First-principles data

Calculations on GeSi2TaW2 (Amm2, #38) (external pressure of 20 GPa) with PBEsol yield a cell volume per atom of 13.7 Å3/atom. With r²SCAN+SOC, we obtain for CTa2Zn2 (R-3m, #166) (in the unit cell of Ta2Au2C) a calculated band-gap energy of 0.00 eV. With HSE06+D3(BJ), we obtain for Br7STa3 (Cm, #8) (-3% uniaxial deformation along [010]) a strong-absorption edge at α = 10 × 10⁴ cm⁻¹ of 1.708 eV, a reflectance at 589 nm of 14.92 %, an index of refraction at 589 nm of 2.231, an Im(ñ) at 589 nm of 0.222, an index of refraction at 193 nm of 2.403 and an Im(ñ) at 193 nm of 0.807. When CuCrS2 (R3m) is measured, the ordered moment is 2.37 μB (for Cr, by neutron diffraction). With PBEsol+SOC, we obtain for CuCrS2 (P63/mmc) a directionally averaged hole effective mass (harmonic mean) of 1.378 m_e, a max. atomic spin moment m_s of 2.827 μB and a largest absolute orbital contribution to an atom's magnetic moment of 0.014 μB. Calculations on ordered Ga0.4Al0.6P (Cm, #8) (+1.5% strain along [100], no Poisson relaxation) with HSE06 yield a calculated band-gap energy of 2.26 eV. As measured, BN (F-43m) has a volume of 5.91 Å³/atom (diffraction). With r²SCAN+rVV10, we obtain for boron nitride (P-6m2, #187) a cell volume per atom of 8.7 Å3/atom. Calculations on PbSnTe2 (P-1, #2) with rev-vdW-DF2 yield a m_e* of 0.18 m_e. Calculations on O2SeSm2 (P-3m1, #164) with HSEsol yield a max. atomic spin moment m_s of 4.885 μB. With r²SCAN, we obtain for IrSe12Y6 (R-3, #148) a cell volume per atom of 26.2 Å3/atom. Calculations on BeNa2P2Pb (P3m1, #156) (-2% biaxial strain parallel to (0001)) with PBEsol yield an energy difference ΔE with respect to the unstrained lattice of 7.769 meV per atom and an average in-plane normal stress (+ tensile, − compressive) of -2.873 GPa. Calculations on ordered Sr0.75Ca0.25O (Pm-3m, #221) with HSE06 yield a mass per unit volume of 4.656 g/cm³, an average nearest-neighbor distance ⟨d_NN⟩ of 2.539 Å, a cell parameter a of 5.077 Å and an average Ca-site bond length (6 nearest neighbors) of 2.539 Å. With WC, we obtain for pentacopper silicide (C2/m, #12) (remark: doubtful: it includes the strain energy of another functional's geometry) a heat of formation of -0.07 eV per atom. With TM, we obtain for C8Si6TaV (Pm, #6) an average DOS within approximately ±0.4 eV of the Fermi level of 0.222 states/eV per atom, a spin polarization near E_F of 1.10 % and a max. atomic spin moment m_s of 0.558 μB. Calculations on Pd4RhSc5 (P4/mmm, #123) with r²SCAN yield a cell parameter a of 3.280 Å, a cell length c of 16.42 Å, a mass per unit volume of 7.080 g/cm³ and an average nearest-neighbor distance ⟨d_NN⟩ of 2.836 Å. Calculations on Br22C10 (P-1, #2) with HSE06+D3(BJ) yield a cell volume per atom of 24.5 Å3/atom. With HSE06, we obtain for Ag2CuS2Se2Si (C2, #5) a calculated band-gap energy of 0.00 eV. Calculations on Mo2Se3Te5W2 (Cm, #8) (external pressure of 2 GPa) with r²SCAN+rVV10 yield a directionally averaged hole effective mass (harmonic mean) of 1.103 m_e. With PET-MAD-S 1.6 (machine-learned potential), we obtain for BaHgZn2 (R3m, #160) a heat of formation of -0.29 eV per atom. With r²SCAN, we obtain for Ir10TaTi (Pmmm, #47) a cell parameter a of 3.869 Å, a cell parameter along the b axis of 3.876 Å, a cell length c of 11.64 Å, a mass per unit volume of 20.46 g/cm³ and an average nearest-neighbor distance ⟨d_NN⟩ of 2.710 Å. Calculations on BiF4 (P1, #1) with rev-vdW-DF2 (remark: doubtful: it relaxed to a cell whose proportions differ from the given one's by over 8%) yield a m_e* of 1.01 m_e. Calculations on As2Ga4InSb3 (Imm2, #44) with SevenNet-0+D3(BJ) (machine-learned potential) yield a bulk modulus B_0 of 48 GPa. Calculations on IrNi2W (I4/mmm, #139) with r²SCAN yield a Fermi-surface average of v_F of 3.324 10⁵ m/s. Measurements on ZnSiP2 (I-42d) find a density of 3.39 g/cm³ (X-ray). Calculations on zinc silicon phosphide (Pna2_1, #33) with HSE06 yield a cell parameter a of 6.465 Å, a cell parameter along the b axis of 7.597 Å, a cell length c of 6.208 Å, a mass per unit volume of 3.385 g/cm³, an average nearest-neighbor distance ⟨d_NN⟩ of 2.272 Å and a shortest Si nearest-neighbour distance of 2.234 Å. With r²SCAN+D3(BJ), we obtain for HfSe6TaZr (Cm, #8) (in the unit cell of HfZrTaS6) an average nearest-neighbor distance ⟨d_NN⟩ of 2.592 Å and an average Se-site bond length (3 nearest neighbors) of 2.610 Å. With r²SCAN, we obtain for CuH3K (I4/mmm, #139) (in the unit cell of KAuH3) a C44 of 12.20 GPa, a Poisson's ratio (Voigt–Reuss–Hill average) of 0.042, a speed of sound (longitudinal, polycrystalline) of 2.850 km/s, an isotropic aggregate V_S of 1.971 km/s and a Debye temperature (elastic) of 262.7 K. When unstrained SnS2 (CdI2 type (C6), P-3m1) is measured, the smallest direct gap is 2.88 eV (direct transition, optical absorption). With HSE06+D3, we obtain for SnS2 (R-3m) (-1.2% uniaxial strain along [1-100]) a calculated smallest valence-to-conduction band gap at the same k-point of 2.359 eV, an energy difference ΔE with respect to the unstrained lattice of 1.306 meV per atom and a uniaxial normal stress (compression negative) of -1.462 GPa. With r²SCAN, we obtain for MnRuSi4 (P4/mmm) an average DOS within approximately ±0.2 eV of the Fermi level of 0.431 states/eV per atom. With BLYP, we obtain for F6FeMn (R-3, #148) (in the unit cell of MnNiF6) an average DOS within approximately ±0.2 eV of the Fermi level of 0.668 states/eV per atom, a spin polarization near E_F of -99.95 % and a max. atomic spin moment m_s of 3.788 μB. Calculations on IrSbTe (Pmn2_1, #31) with HSE06 yield a calculated smallest valence-to-conduction band gap at the same k-point of 1.469 eV and a median optical excitation energy of 3.783 eV. With r²SCAN+D3(BJ)-ATM, we obtain for MgZn3Se4 (Cc) a heat of formation of -0.98 eV per atom. Calculations on Al2LuMg3N3O3 (C2/m, #12) with PBEsol yield a bulk modulus B_0 of 184 GPa. With r²SCAN, we obtain for ordered LaAs0.8Sb0.2 (I4/mmm, #139) a cell volume per atom of 30.9 Å3/atom.